First-principles data

With PBEsol, we obtain for VRh [P4/mmm] a DOS within ~0.4 eV of E$_{F}$ of 1.087 states/eV per atom.
Calculations on Ga$_{2}$BP$_{3}$ [P3m1] (-2.25% equibiaxial strain in (0001)) with r2SCAN yield a minimum optical phonon frequency ω$_{min}$ at the Γ point (imaginary modes negative) of 85.87 cm-1, a directionally averaged lattice thermal conductivity κ$_{L}$ at 300 K of 43.10 W m-1 K-1, a κ$_{L}$ (⊥ c, 300 K) of 43.88 W m-1 K-1, a κ$_{L}$ along the c axis at 300 K of 41.55 W m-1 K-1 and a mean phonon thermal conductivity κ$_{ph}$ at 300 K, excluding phonon-isotope scattering of 46.01 W m-1 K-1.
Calculations on CsLiO [P4/nmm] with HSE06 yield a calculated E$_{g}$ (direct) of 2.998 eV.
Calculations on TaFeCoSi [F$\bar{4}$3m] with r2SCAN yield a D$_{calc}$ of 10.87 g/cm^3, a mean nearest-neighbour distance of 2.524 angstrom, a lattice parameter along the a axis of 5.828 angstrom and a mean distance between the tantalum site and the 8 closest atoms of 2.524 angstrom.
With r2SCAN, we obtain for MgYAu$_{2}$Cd$_{2}$ [P$\bar{3}$m1] (+0.5% equibiaxial strain in (0001)) a DOS within ~0.2 eV of E$_{F}$ of 0.447 states/eV per atom, an elastic strain energy of 0.609 meV/atom and a mean in-plane normal stress in the tension-positive convention of 0.979 GPa.
With HSE12s+SOC, we obtain for CaLuSe$_{2}$ [R$\bar{3}$m] a calculated bandgap energy of 0.00 eV.
Calculations on half-Heusler TiCoSb (-2% [110] uniaxial strain) with r2SCAN yield a calculated E$_{g}$ (direct) of 1.869 eV.
Calculations on PdPtSb$_{2}$ [P$\bar{3}$m1] with AM05 (remark: doubtful) yield a Fermi-surface average of v$_{F}$ of 7.299 10⁵ m/s.
With LAK, we obtain for WMoSSe$_{3}$ [P3m1] (remark: doubtful: it includes the strain energy of another functional's geometry) a ΔE$_{f}$ of -0.64 eV/atom.
Calculations on InSbS$_{3}$ [Cmc2$_{1}$] (-1.2% [010] uniaxial strain) with HSE06+D3(BJ) (remark: without LO-TO splitting) yield a highest-frequency Γ mode without LO–TO splitting of 334 cm-1.
With r2SCAN, we obtain for Zn$_{4}$O$_{3}$S [I$\bar{4}$2m] a calculated E$_{g}$ (direct) of 1.326 eV.
With PET-OMat-S (machine-learned potential), we obtain for InGa$_{3}$P$_{2}$Sb$_{2}$ [C2] a bulk modulus of 54 GPa.
With PBEsol+DMFT, we obtain for ZrMoN2 [Pmmn] a calculated bandgap energy of 0.00 eV.
With HSE06, we obtain for ZnIn$_{2}$O$_{4}$ [Cmcm] a calculated E$_{g}$ (direct) of 2.475 eV.
With vdW-DF2, we obtain for Sr2Au4ZnAgAl4 [C2/m] a DOS within ~0.4 eV of E$_{F}$ of 0.383 states/eV per atom.
With r2SCAN, we obtain for MgHg4STe4 [I-4m2] (at 6 GPa) an atomic volume of 29.7 A^3/atom.
With PET-OMat-S (machine-learned potential), we obtain for PbSnSSe [R3m] (+2.4% equibiaxial strain in (0001)) an atomic volume of 28.0 A^3/atom.
Calculations on ZrAu [P4/nmm] with MS-B86bl yield an atomic volume of 19.7 A^3/atom.
With r2SCAN, we obtain for SC16 GaAs [Pa$\bar{3}$] (+1.5% equibiaxial strain in (111)) an atomic volume of 21.6 A^3/atom. In the lab, unstrained GaAs (F-43m) shows a volume of 22.59 Å³/atom (diffraction).
Calculations on CdBe$_{3}$S$_{3}$Se [Pmm2] with r2SCAN+D3(BJ) (remark: without LO-TO splitting) yield a highest-frequency Γ mode without LO–TO splitting of 623 cm-1.
With HSE06, we obtain for K2Na2TiTe4 [C222] a maximum first-shell bond length around sodium of 3.048 angstrom.
Calculations on MgZn3Te4 [P-43m] with SCAN yield a calculated bandgap energy of 1.70 eV. Measurements on MgZn3Te4 (alloy, F-43m) find a band gap of 2.4 eV (UV-vis-NIR transmittance).
With G0W0+BSE, we obtain for monoclinic HfO$_{2}$ (+3.38% [001]/[010] shear strain) a refractive index at 589 nm including excitonic effects of 2.203. Measurements on HfO2 (monoclinic, P21/c) find a refractive index of 2.01 (film, at 550 nm, spectroscopic ellipsometry).
With SevenNet-0 (machine-learned potential), we obtain for CaLaIr$_{2}$ [Fm$\bar{3}$m] an atomic volume of 21.7 A^3/atom.